* hexagonal RbDyO2 (P6_3/mmc, #194): HSE06 hybrid DFT cell volume per atom 17.1 Å³ per atom [experiment: RbDyO2 (R-3m): volume = 16.96 Å³/atom (diffraction)]
* monoclinic NdTaO4 (P2_1, #4): r2SCAN meta-GGA (remark: 4f levels left out) computed band gap 3.99 eV
* rhombohedral In2Se2S (R-3m, #166): r2SCAN meta-GGA ε_∞ (r2SCAN) 8.83
* cubic Na3BiTe3 (P2_13, #198): r2SCAN+rVV10 Wulff-averaged surface energy 0.38 J m-2, flatness of the crystal's equilibrium form 1, elongation of the Wulff shape 1, sphericity of the Wulff shape 0.96, E_f of a 5 nm nanoparticle -0.708 eV atom⁻¹
* cubic HfV2O7 (Pa-3, #205): r2SCAN+U crystal density 3.73 g cm⁻³, energy relative to competing phases -39 meV atom⁻¹
* triclinic ZnIn6Al2GeN10 (P1, #1): r2SCAN meta-GGA magnetic moment 0.00 Bohr magnetons per atom
* triclinic Rh2Ge3Te3(100) slab (P-1, #2): r2SCAN+rVV10 surface energy per unit area 0.67 J m-2
* orthorhombic LiRh3O6 (Pnma, #62): r2SCAN meta-GGA E_f -1.13 eV atom⁻¹
* tetragonal TiMo2B2(201) slab (P4/mbm, #127): r2SCAN meta-GGA WF 4.40 eV
* orthorhombic SmVO3 (Pnma, #62): r2SCAN+U cell volume per atom 11.7 Å³ per atom [experiment: SmVO3 (Pm-3m): volume = 11.77 Å³/atom (diffraction)]
* tetragonal Pt2ZnAl(112) slab (I4/mmm, #139): r2SCAN meta-GGA adsorption energy of intact CO2 (r²SCAN) -0.31 eV
* orthorhombic SrSc4O6 (Cmcm, #63): r2SCAN meta-GGA elongation of the Wulff shape 1.11, flatness of the crystal's equilibrium form 1.09, dominant facet family's share of the equilibrium crystal shape (ECS) area 34 %, Wulff-averaged surface energy 1.03 J m-2, E_f of a 5 nm nanoparticle -3.327 eV atom⁻¹, sphericity of the Wulff shape 0.92